Calculations on Cu2PbO2 (C2/c) (-1.5% biaxial strain in the (001) plane) with revPBE+D3(BJ) (remark: doubtful) yield a direction-averaged hole mass m_h (harmonic mean) of 1.687 mₑ. Calculations on zinc indate (Fd-3m) (on the lattice of ZnGa2O4) with DFT (PBEsol) (remark: doubtful) yield a direction-averaged hole mass m_h (harmonic mean) of 1.464 mₑ. With optB88-vdW, we obtain for K2PtC2 (P-3m1) (remark: doubtful) a direction-averaged hole mass m_h (harmonic mean) of 0.509 mₑ. With DFT-LDA, we obtain for YSc2Al3N6 (C2/m) (-2% biaxial strain in the (001) plane) a direction-averaged hole mass m_h (harmonic mean) of 0.456 mₑ. Calculations on Hf2ZrSnO8 (P1) (+2.4% uniaxial strain along [001], other dimensions held) with DFT (PBEsol) (remark: doubtful) yield a direction-averaged hole mass m_h (harmonic mean) of 2.259 mₑ. With DFT (PBE), we obtain for Si3Ge3N8 (Pm) (-0.75% biaxial strain in the (001) plane) a direction-averaged hole mass m_h (harmonic mean) of 1.346 mₑ. Calculations on Ca2TiZrO6 (P4/mmm) with mBJ (remark: doubtful) yield a direction-averaged hole mass m_h (harmonic mean) of 1.601 mₑ. Calculations on Zn5SeTe4 (R3m) with DFT (PBEsol) yield a direction-averaged hole mass m_h (harmonic mean) of 0.187 mₑ. Calculations on 3R-tungsten disulphide (R3m) (-2.25% biaxial strain in the (0001) plane) with r²SCAN+D3(BJ) yield a direction-averaged hole mass m_h (harmonic mean) of 0.745 mₑ, a strain-induced change in total energy of 18.52 meV per atom and an average in-plane stress (tensile positive) of -7.593 GPa. Measurements on WS2 (single layer, P63/mmc) find a hole mass of 0.39 m_e (monolayer, film, 300 K, parabolic fit of ARPES bands). Calculations on Mg6STe5 (Cm) with DFT (PBE) yield a direction-averaged hole mass m_h (harmonic mean) of 0.534 mₑ. Calculations on ordered Cd0.8Hg0.2Te (Cm) with DFT (PBEsol) yield a direction-averaged hole mass m_h (harmonic mean) of 0.081 mₑ. With DFT-LDA, we obtain for Cd3ZnS3Se (Pm) (+0.75% uniaxial strain along [010]) a direction-averaged hole mass m_h (harmonic mean) of 0.313 mₑ, a strain-induced change in total energy of 0.205 meV per atom and a σ_uniaxial (tensile > 0) of 0.374 GPa. Calculations on Rb4PtPdF12 (R-3m) (at 6 GPa) with PW91 (remark: doubtful) yield a direction-averaged hole mass m_h (harmonic mean) of 9.105 mₑ. With DFT (PBE), we obtain for ordered W0.25Mo0.75Te2 (Pmm2) (remark: doubtful) a direction-averaged hole mass m_h (harmonic mean) of 1.438 mₑ. Calculations on MgZnSe2 (R3m) with RPBE yield a direction-averaged hole mass m_h (harmonic mean) of 0.343 mₑ. With PBE+D3, we obtain for wurtzite InP (P63mc) a direction-averaged hole mass m_h (harmonic mean) of 0.155 mₑ. When InP (P63mc) is measured, the hole mass is 0.25 m_e (nanostructure, in the basal plane, magneto-photoluminescence up to 29 T). With AM05, we obtain for ordered In0.5Ga0.5N (P3m1) (-1.5% biaxial strain in the (11-20) plane) a direction-averaged hole mass m_h (harmonic mean) of 0.166 mₑ, a strain-induced change in total energy of 5.122 meV per atom and an average in-plane stress (tensile positive) of -4.058 GPa. With DFT (PBEsol), we obtain for Ba2YTaF12 (C222) (-1% uniaxial strain along [010]) (remark: doubtful: the differences between the cells may be largely numerical noise or rounding) a direction-averaged hole mass m_h (harmonic mean) of 6.088 mₑ. Calculations on zircon-type ScPO4 (I41/amd) (+1.5% uniaxial strain along [110], other dimensions held) with DFT (PBE) (remark: doubtful) yield a direction-averaged hole mass m_h (harmonic mean) of 2.596 mₑ. Calculations on half-Heusler TiNiSi with DFT (PBEsol) yield a direction-averaged hole mass m_h (harmonic mean) of 1.148 mₑ, a G_VRH of 100.1 GPa, an aggregate Young's modulus Y (VRH) of 251.1 GPa, a second-order elastic constant C11 of 288.3 GPa and a second-order elastic constant C12 of 111.5 GPa. Calculations on BTO (I4/m) (+1% biaxial strain in the (001) plane) with r2SCAN meta-GGA yield a direction-averaged hole mass m_h (harmonic mean) of 2.360 mₑ, a strain-induced change in total energy of 0.822 meV per atom and an average in-plane stress (tensile positive) of 1.113 GPa. Calculations on Y2Al5BN8 (P3m1) (at 3 GPa) with DFT (PBE) yield a direction-averaged hole mass m_h (harmonic mean) of 0.886 mₑ. Calculations on Ta2O5 (Pmm2) (-1.5% uniaxial strain along [010]) with DFT (PBEsol) yield a direction-averaged hole mass m_h (harmonic mean) of 1.852 mₑ, a strain-induced change in total energy of 2.369 meV per atom and a σ_uniaxial (tensile > 0) of -3.840 GPa. Calculations on SnPtS4 (C2/m) with optB88-vdW yield a direction-averaged hole mass m_h (harmonic mean) of 0.570 mₑ, a G_VRH of 24.58 GPa, an aggregate Young's modulus Y (VRH) of 61.24 GPa and a Voigt-Reuss-Hill Poisson ratio ν_VRH of 0.246.